Compound; Symmetry; System; observed; Functional; Remark; Result
orthorhombic Cu2Tl2SiS4(001) surface; Ibam; -; -; HSE06, with the vacuum from r2SCAN+rVV10; -; "ionisation energy by HSE06 4.23 eV; electron affinity by HSE06 at the most stable face 2.44 eV"
orthorhombic PdTl2Se2; Cmmm; -; -; r2SCAN+rVV10; -; "density 8.72 g/cm³; energy above competing phases 13 meV/atom; cohesive energy 3.33 eV/atom; states at Fermi level 0.12 per eV per atom"
rhombohedral WLu6O12; R-3; -; -; r²SCAN; -; theoretical band gap 3.05 eV
hexagonal Mo3B2S9; P-62m; -; -; r2SCAN+rVV10; -; volume 18.1 Å³ per atom
tetragonal Ir2LaAs2; P4/nmm; -; -; r²SCAN; -; "density 11.97 g/cm³; energy above competing phases 9 meV/atom; cohesive energy 5.68 eV/atom; states at Fermi level 0.46 per eV per atom"
orthorhombic CoBaN(110) surface; Cmcm; -; -; PET-MAD (on structures that it relaxed, not DFT); -; "barrier to splitting gaseous NH3 by a learned potential, which relaxed the structures 0.00 eV; barrier to splitting adsorbed NH3 by a learned potential, which relaxed the structures 0.61 eV"
tetragonal AlIr7; P4/mmm; -; -; r²SCAN; -; formation energy -0.19 eV per atom
trigonal Th2CeO6; P-3m1; -; -; PBEsol; -; formation energy -3.80 eV per atom
tetragonal Ca3GeO5; P4/nmm; -; -; r²SCAN; -; volume 14.4 Å³ per atom
hexagonal WB2P4; P63mc; -; -; r²SCAN; -; formation energy -0.42 eV per atom
KGe2N3; Cmc21; -; -; HSE06; -; theoretical least direct gap 3.25 eV
MoTe2: monolayer MoTe2 with 3 Mo added, structure 2cc7e6; -; -; -; our DFT code (PBEsol); -; energy from the start -0.65 eV
TlBiCl6; C2; (021) surface; -; vdW-DF3-opt2; -; surface energy 0.21 J/m²
Pt on Ir(111) at 10000 Pa and 190 °C; -; -; -; RPBE; counted from water less hydrogen; energy of adsorbed O 2.00 eV
CuInS2, doped with 10^16 cm⁻³ Zn and 10^20.4 cm⁻³ Ag, grown at 950 °C with anion share 1 and copper share 1 and 10^−2 bar of hydrogen, annealed at 400 °C; -; -; -; our DFT code (r2SCAN); hydrogen from H2 or its compound with the anion, whichever gives it the lower chemical potential; "log10 of the holes per cm³ 21.03; acceptor level 0.0495 eV; log10 of the compensating charge per cm³ 17.93; supersaturation -0.256 eV"
rhombohedral La2GeI2; R-3m; -; -; r2SCAN+rVV10; -; net magnetic moment 0.00 μB per atom
monoclinic TiOF2; C2; -; TiOF2 (cubic, Pm-3m): density 3.09 g/cm³ (X-ray diffraction); r2SCAN+rVV10; -; "density 3.42 g/cm³; cohesive energy 5.96 eV/atom"
monoclinic PaO5P; C2/c; -; -; r²SCAN; -; volume 15.8 Å³ per atom
LuPdPb; F-43m; -; -; r2SCAN+rVV10; -; formation energy -0.72 eV per atom
PaRu3C; Pm-3m; -; -; r²SCAN; -; net magnetic moment 0.00 μB per atom
tetragonal Pt2Rh7Nb8Li2; I4/mmm; -; -; r²SCAN; -; net magnetic moment 0.00 μB per atom
Cl–Si(O)–Si–Br dimer at a strain of +1%; -; -; -; VASP (PBE, half hole); -; Si 2p shift of the right atom 0.54 eV
ZnIn2S4; P21/m; -; ZnIn2S4 (R3m): volume 22.65 Å³/atom (diffraction); r2SCAN+rVV10; -; volume 22.9 Å³ per atom
monoclinic ZrNa2O3; C2/m; -; -; r2SCAN with spin-orbit coupling, ΔSCF scaled to measurement; -; energy of Bi³⁺'s A band in absorption 3.88 eV
orthorhombic InBa2N; Cmcm; -; -; r2SCAN+rVV10; -; net magnetic moment 0.00 μB per atom
tetragonal Ir4PuB4; P42/n; -; -; r²SCAN; -; formation energy -0.57 eV per atom
Ge(CH3)2(OCH3)2 (T = 200 °C); -; -; -; B3LYP-D3(BJ) saddle energies with OrbMol vibrations in transition-state theory and a hole-coating simulation; -; log10 of the exposure that coats the hole, in Pa·s 6.52
phosphorus-doped ZnTe with a dopant concentration of 10^19.3 cm⁻³, grown at 1000 °C and anion share 0; -; -; -; our DFT code (r2SCAN); -; "log10 of the holes per cm³ 19.30; supersaturation -0.572 eV"
antifluorite PtK2Cl6; -; -; formation enthalpy -1229.3 kJ/mol (298 K); r2SCAN+rVV10; -; formation energy -1.52 eV per atom
cubic WK3P3; P213; -; -; r2SCAN+rVV10; -; "density 3.12 g/cm³; energy above competing phases 405 meV/atom; cohesive energy 3.25 eV/atom"
tetragonal Zn3Li2S4; P-4m2; -; -; r²SCAN; -; "density 3.45 g/cm³; energy above competing phases 56 meV/atom; cohesive energy 3.26 eV/atom"
TiC metal gate on 2.1 nm HfO2 over a 0.5 nm SiO2 interfacial layer (3 O-plane and 4 contact-plane sites vacant, 3 N and 1 O incorporated in the second plane); -; -; -; PBEsol interface line-up with HSE06 oxide band edges; -; effective work function 4.01 eV